Calculations on ordered Zn1.5Cd0.5OS (C2) (+3% biaxial strain in the (001) plane) with vdW-DF-cx yield a computed energy band gap of 0.74 eV.
With GGA-PBEsol, we obtain for BeGaAlSe4 (I-4) (+1.6% biaxial strain in the (001) plane) a cell volume per atom of 22.3 Å3/atom.
Calculations on NbV2C2 (R-3m) with HISS yield a computed energy band gap of 0.00 eV.
With rSCAN, we obtain for Zn2MgO3 (P-3m1) a computed energy band gap of 2.58 eV. Measurements on Zn2MgO3 (alloy, P63mc) find a band gap of 3.99 eV (film, optical transmission).
Calculations on AgAuZnCl4 (I-4) with GGA-PBEsol (remark: doubtful: the cell and its end members may not have kept one structure) yield an energy of mixing ΔE_mix (reference states: Ag2ZnCl4 and Au2ZnCl4, both in space group I-42m) of 1.276 meV/atom.
With DSH, we obtain for CsHgBrCl2 (P21/m) a computed energy band gap of 6.25 eV.
With rMS-RPBEl, we obtain for LaPtSn (P-6m2) (-3.6% biaxial strain in the (11-20) plane) (remark: doubtful) an energy relative to the unstrained structure of 20.52 meV/atom.
With SCAN+rVV10, we obtain for zinc-blende CdSe (F-43m) (+2.4% biaxial strain in the (110) plane) a computed energy band gap of 0.71 eV. In experiments on unstrained CdSe (zincblende, F-43m), the band gap is 1.7 eV (300 K).
Calculations on ZnAl2O4 spinel (Fd-3m) (-3% biaxial strain in the (110) plane, other dimensions held) with r²SCAN yield a mean nearest-neighbor separation of 1.875 angstrom, a shortest Al–neighbor distance in the first coordination shell of 1.868 angstrom and a largest Al–ligand distance in the first coordination shell of 1.889 angstrom.
Calculations on KSnH (P21/m) with r²SCAN yield a lowest optical-branch frequency at the BZ center (negative for an imaginary mode) of 74.11 1/cm.
Calculations on ordered CdS0.25Te0.75 (Amm2) with GLLB-SC yield a computed lowest direct band-gap energy E_dir of 0.845 eV.
With LDA, we obtain for WC-type TaAs a cell volume per atom of 16.7 Å3/atom.
Calculations on Pt3Sn2Pb (R32) with PET-OMat-S (machine-learned potential) yield a C44 of 37.07 GPa, a polycrystalline Poisson's ratio ν (Hill average) of 0.375, a longitudinal acoustic velocity (polycrystalline average) of 3.270 km s⁻¹, a transverse acoustic velocity vT in polycrystalline form of 1.463 km s⁻¹ and a Debye temperature from elastic constants of 176.4 K.
Calculations on Ag2SnPbBr6 (Cm) (+1% biaxial strain in the (001) plane) with HSE yield a computed energy band gap of 3.58 eV.
Calculations on Li4CuBr5 (R3m) with PET-OMat-S (machine-learned potential) yield a lowest optical-branch frequency at the BZ center (negative for an imaginary mode) of 22.80 1/cm.
With PET-OMAD-S (machine-learned potential), we obtain for Hf2ZnCu (P4/mmm) a bulk modulus B of 122 GPa.